Formula, Symmetry, Case, measured, Method, Remark, Result
SrNiCu2Ga4, R-3m, -, -, HSE06, -, "near-Fermi-level density of states (DOS, window half-width ≈ 0.4 eV) 0.286 states/eV per atom"
HfTa5W6, C2/m, "neutral nitrogen interstitial defect (N_i), 24-atom simulation cell", -, HSE06, -, "near-Fermi-level density of states (DOS, window half-width ≈ 0.4 eV) 0.588 states/eV per atom"
CoPtNi2, P4/mmm, "iron-for-nickel substitution (Fe_Ni), doped with 25% iron", -, LDA, -, "near-Fermi-level density of states (DOS, window half-width ≈ 0.4 eV) 1.279 states/eV per atom; spin polarisation near the Fermi level -37.28 %; total spin magnetic moment of the cell 8.463 μ_B; largest single-site spin moment (m_max) 2.572 μ_B"
Ca2IrSn8, P4/mmm, "neutral calcium on the tin site (Ca_Sn) (site 3 of 3), 33-atom simulation cell", -, LDA, -, "near-Fermi-level density of states (DOS, window half-width ≈ 0.4 eV) 0.424 states/eV per atom"
B1 ZrN, -, "ruthenium-for-zirconium substitution (Ru_Zr), doped with 6.25% ruthenium", -, mBEEF, -, "near-Fermi-level density of states (DOS, window half-width ≈ 0.4 eV) 0.337 states/eV per atom"
MnWN2, P6_3/mmc, -, -, optPBE-vdW, -, "near-Fermi-level density of states (DOS, window half-width ≈ 0.4 eV) 0.443 states/eV per atom; spin polarisation near the Fermi level -6.47 %; largest single-site spin moment (m_max) 2.277 μ_B"
Ti2ZnN MAX phase, -, -, -, optPBE-vdW, -, "near-Fermi-level density of states (DOS, window half-width ≈ 0.4 eV) 0.578 states/eV per atom"
BaPdAgSn2, Cmme, "cobalt-for-palladium substitution (Co_Pd), on 1 of 6 sublattice sites", -, GGA-PBEsol, -, "near-Fermi-level density of states (DOS, window half-width ≈ 0.4 eV) 0.546 states/eV per atom"
In3Te4, R-3m, -, -, LDA, -, "near-Fermi-level density of states (DOS, window half-width ≈ 0.4 eV) 0.282 states/eV per atom"
SrAuSi, P3m1, "neutral vacant gold site (Va_Au), 54-atom simulation cell", -, HSE03, -, "near-Fermi-level density of states (DOS, window half-width ≈ 0.4 eV) 0.488 states/eV per atom"
YCu3Ga2, Cmmm, "zinc-for-copper substitution (Zn_Cu) (8-fold site), on 1 of 18 sublattice sites", -, HSE06, -, "near-Fermi-level density of states (DOS, window half-width ≈ 0.4 eV) 0.292 states/eV per atom"
ZrNbSn2S8, Pm, "Bi substituting for Sn (site 2 of 2), 1 in 8", -, r2SCAN+D3(BJ)+SOC, -, "near-Fermi-level density of states (DOS, window half-width ≈ 0.4 eV) 0.186 states/eV per atom"
Sr3CaAl8, P3m1, -, -, optB86b-vdW, -, "near-Fermi-level density of states (DOS, window half-width ≈ 0.4 eV) 0.494 states/eV per atom"
TaNb3Ni4Pt4, Pmm2, -, -, optB88-vdW, -, "near-Fermi-level density of states (DOS, window half-width ≈ 0.4 eV) 0.673 states/eV per atom"
BaMgAu2Ga, I-4m2, "indium-for-gold substitution (In_Au), on 1 of 10 sublattice sites", -, rMS-RPBEl, -, "near-Fermi-level density of states (DOS, window half-width ≈ 0.4 eV) 0.530 states/eV per atom"
USbTe, P4/nmm, -, "ordered moment 1.93 μB (tetragonal P4/nmm, single crystal, for U, magnetization)", r²SCAN, -, "near-Fermi-level density of states (DOS, window half-width ≈ 0.4 eV) 0.891 states/eV per atom; spin polarisation near the Fermi level 76.60 %; largest single-site spin moment (m_max) 2.569 μ_B"
Rh2PtIn, I4/mmm, "zinc-for-indium substitution (Zn_In), on 1 of 8 sublattice sites", -, r²SCAN, -, "near-Fermi-level density of states (DOS, window half-width ≈ 0.4 eV) 1.042 states/eV per atom"
Cr16Si2Al9, Imm2, middle pair, -, HSE06, -, "near-Fermi-level density of states (DOS, window half-width ≈ 0.4 eV) 0.441 states/eV per atom"
Sc4AuSeS2, P2/m, -, -, r2SCAN-L, -, "near-Fermi-level density of states (DOS, window half-width ≈ 0.4 eV) 0.597 states/eV per atom"
Ca3Ir2Si4, C2/m, -, -, GGA-PBEsol, -, "near-Fermi-level density of states (DOS, window half-width ≈ 0.4 eV) 0.418 states/eV per atom"
Sr2Pt3ZnGe4, C222, "tin-for-germanium substitution (Sn_Ge) (site 3 of 3), on 1 of 12 sublattice sites", -, r²SCAN, -, "near-Fermi-level density of states (DOS, window half-width ≈ 0.4 eV) 0.386 states/eV per atom"
Pt5Al3, Pbam, "iridium-for-platinum substitution (Ir_Pt) (next to 5 Al and 7 Pt), on 1 of 20 sublattice sites", -, r²SCAN, -, "near-Fermi-level density of states (DOS, window half-width ≈ 0.4 eV) 0.249 states/eV per atom"
Li4Ag3, I4/mmm, -, -, r²SCAN, -, "near-Fermi-level density of states (DOS, window half-width ≈ 0.4 eV) 0.299 states/eV per atom"
MgRhCo2C, P4/mmm, -, -, HSE06, "doubtful: the run may have ended in a false, metastable or unconverged electronic or spin state", "near-Fermi-level density of states (DOS, window half-width ≈ 0.4 eV) 0.275 states/eV per atom; spin polarisation near the Fermi level -3.97 %; largest single-site spin moment (m_max) 1.753 μ_B"
Be12W, I4/mmm, "neutral W vacancy, 52-atom cell", -, GGA-PBEsol, -, "near-Fermi-level density of states (DOS, window half-width ≈ 0.4 eV) 0.167 states/eV per atom"
Sc3ZnAl3Ge2, P31m, "Sn substituting for Ge, 1 in 6", -, HSE12s, -, "near-Fermi-level density of states (DOS, window half-width ≈ 0.4 eV) 0.372 states/eV per atom"
BaFe2C2, I4/mmm, "manganese-for-iron substitution (Mn_Fe), on 1 of 10 sublattice sites", -, SOGGA11, -, "near-Fermi-level density of states (DOS, window half-width ≈ 0.4 eV) 0.802 states/eV per atom"
Rh3InPbS2, R-3m, "neutral S vacancy, 28-atom cell", -, GGA-PBEsol, -, "near-Fermi-level density of states (DOS, window half-width ≈ 0.4 eV) 0.409 states/eV per atom"
LaYRu2Zn, Imm2, "neutral ruthenium on the lanthanum site (Ru_La), 30-atom simulation cell", -, BEEF-vdW, -, "near-Fermi-level density of states (DOS, window half-width ≈ 0.4 eV) 0.781 states/eV per atom"
RhAl3, P4_2/mnm, -, -, AM05, -, "near-Fermi-level density of states (DOS, window half-width ≈ 0.4 eV) 0.225 states/eV per atom"
VNi7, P-6m2, -, -, GGA-PBEsol, -, "near-Fermi-level density of states (DOS, window half-width ≈ 0.4 eV) 1.589 states/eV per atom"
C15 TaV2, Fd-3m, "In substituting for V, 1 in 16", -, GGA-PBEsol, -, "near-Fermi-level density of states (DOS, window half-width ≈ 0.4 eV) 0.961 states/eV per atom"